{"formula": "SiB2O5", "sg": "C2", "xc": "r²SCAN", "formation energy from the elements [eV atom⁻¹]": -2.69}
{"formula": "Na3DyCl6", "sg": "P-31c", "xc": "r2SCAN+rVV10", "remark": "4f moments left out", "net magnetization [Bohr magnetons per atom]": 0.00}
{"formula": "Si: the Si(001) surface with 2 P, 1 Si and 1 H added, structure e33028", "xc": "r²SCAN", "E_rel (start = 0) [eV]": -4.03}
{"formula": "KIr2Sb2", "sg": "I4/mmm", "case": "(001) surface plane", "xc": "r²SCAN", "electron work function [eV]": 1.25}
{"formula": "4H-SiC, doped with 10^18 cm⁻³ Al, grown at 1900 °C with anion share 1", "xc": "VASP (PBEsol with hybrid band edges)", "log₁₀(p/cm⁻³)": 15.88, "acceptor depth [eV]": 0.354, "log10 of the compensating charge density in cm⁻³": 14.02, "log₁₀ solid solubility (cm⁻³)": 19.97, "dopant supersaturation [eV]": -1.42}
{"formula": "YZr4Si3", "sg": "Cmcm", "case": "interstitial He", "xc": "r²SCAN", "binding energy of a single interstitial He atom [eV]": -1.90, "relaxation volume of one He interstitial [Å^3]": 5.5, "M_tot(host cell + one He atom) − M_tot(host cell) [μ_B]": 0.93}
{"formula": "Zr5Al4", "sg": "P63/mcm", "xc": "r²SCAN", "formation energy from the elements [eV atom⁻¹]": -0.46, "expt.": "formation enthalpy = -468 kJ/mol (Knudsen effusion)"}
{"formula": "lanthanum diiodide (LaI2)", "sg": "P-3m1", "xc": "r2SCAN+rVV10", "E_exfol [meV Å⁻²]": 13.7}
{"formula": "Ba2CuSi", "sg": "R3m", "case": "(0001) surface plane", "xc": "r²SCAN", "specific surface energy [J/m^2]": 0.27}
{"formula": "bismuth sulfide iodide (BiSI)", "sg": "P3m1", "xc": "r2SCAN+rVV10", "crystal density [g/cc]": 6.23, "E_compound − E_competing phases [meV per atom]": 43, "atomization energy per atom [eV atom⁻¹]": 2.82, "expt.": "BiSI (paraelectric phase I, Pnma): density = 6.75 g/cm³ (X-ray density)"}
{"formula": "ordered NaSr0.5Ca0.5As", "sg": "P4/nmm", "xc": "r2SCAN+rVV10", "formation energy from the elements [eV atom⁻¹]": -1.03}
{"formula": "TbTh2Al5Ge2", "sg": "Cmmm", "case": "non-spin-polarized", "xc": "r²SCAN", "crystal density [g/cc]": 6.97, "electronic density of states at the Fermi level N(E_F) [per eV per atom]": 0.404}
{"formula": "Ba2AlSbO6", "sg": "Fm-3m", "xc": "HSE", "calculated band gap [eV]": 3.27}
{"formula": "LiMgPtSb", "sg": "F-43m", "case": "(100) surface plane", "xc": "r2SCAN+rVV10", "electron work function [eV]": 3.92}
{"formula": "sodium metaborate (NaBO2)", "sg": "R-3c", "xc": "r²SCAN", "crystal density [g/cc]": 2.54, "E_compound − E_competing phases [meV per atom]": -27, "atomization energy per atom [eV atom⁻¹]": 5.67, "expt.": "density = 2.46 g/cm³ (hexagonal, 293 K)"}
{"formula": "Pt2Ge", "sg": "Pnma", "case": "(111) surface", "xc": "r²SCAN", "specific surface energy [J/m^2]": 1.24}
{"formula": "thorium digermanide (ThGe2)", "sg": "P6/mmm", "case": "(10-11) surface plane", "xc": "r2SCAN+rVV10", "electron work function [eV]": 3.80}
{"formula": "K2ZrTeO6", "sg": "R3", "xc": "r²SCAN", "net magnetization [Bohr magnetons per atom]": 0.00}
{"formula": "Cu2Zn2O3", "sg": "C2", "xc": "r²SCAN", "atomic volume [Å³ per atom]": 12.7}
{"formula": "HfN/HfO2 (2.1 nm)/SiO2 (0.5 nm) with 3 N in the oxygen plane and 4 Mo in the contact plane", "xc": "PBEsol rigid separation", "interfacial work of separation [J/m^2]": 7.29}
{"formula": "EuSn2Sb2", "sg": "P-3m1", "xc": "r2SCAN+rVV10", "formation energy from the elements [eV atom⁻¹]": -0.44}
{"formula": "ordered GeSe0.5S0.5", "sg": "Pmc21", "xc": "r2SCAN+D4", "crystal density [g/cc]": 4.70, "E_compound − E_competing phases [meV per atom]": 23}
{"formula": "SnSe co-doped with 10^17.5 cm⁻³ Na and 10^17 cm⁻³ Y and grown at 450 °C with an anion share of 1", "xc": "VASP (PBEsol)", "log₁₀(p/cm⁻³)": 19.97, "acceptor depth [eV]": 0.00147, "log10 of the compensating charge density in cm⁻³": 16.92, "log₁₀ solid solubility (cm⁻³)": 19.55, "dopant supersaturation [eV]": -0.0511}
{"formula": "ScGeSbO6", "sg": "P321", "xc": "NEVPT2", "Cr³⁺ ⁴T2 band energy [eV]": 1.68, "Cr³⁺ ⁴T1(F) band energy [eV]": 2.62}
{"formula": "3R-molybdenum disulphide", "case": "(0001) surface plane", "xc": "r2SCAN+rVV10", "specific surface energy [J/m^2]": 0.19}
{"formula": "EuNi2Ga3", "sg": "Cmcm", "xc": "r²SCAN", "atomic volume [Å³ per atom]": 16.4}
{"formula": "gold (Au)", "sg": "P63/mmc", "case": "(10-10) surface plane", "xc": "r²SCAN", "specific surface energy [J/m^2]": 0.91, "expt.": "Au (Fm-3m): mean surface energy = 1.35 J/m² (solid-vapor interface)"}
{"formula": "calcium uranate (CaUO4)", "sg": "R-3m", "xc": "r²SCAN", "formation energy from the elements [eV atom⁻¹]": -3.48, "expt.": "formation enthalpy = -1998.3 kJ/mol (298 K)"}
{"formula": "UAu4Cd2", "sg": "I4/mmm", "xc": "r²SCAN", "formation energy from the elements [eV atom⁻¹]": -0.37}
{"formula": "Ni3GaSb", "sg": "P-6m2", "xc": "r²SCAN", "compression modulus [GPa]": 159}
{"formula": "MgCu", "sg": "Pm-3m", "xc": "r²SCAN", "net magnetization [Bohr magnetons per atom]": 0.00}
{"formula": "Fe2PdAs2Se4", "sg": "P21/c", "xc": "HSE", "calculated band gap [eV]": 0.00}